Simulation summary

crystal; symmetry; observed; functional; result
K2SrCr2O8; R-3m; -; DFT-r2SCAN; net spin moment 0.0 μB/atom
LiBF4; P4/n; LiBF4 (P3121): volume 12.67 Å³/atom (200 K, diffraction); r²SCAN+rVV10; volume per atom 12 A^3/atom
Cs2TiGe3O9; P63/m; -; r²SCANh; theoretical Eg 4.6 eV
Tm(OH)3; P1; -; optB86b-vdW; E_form -2.0 eV atom⁻¹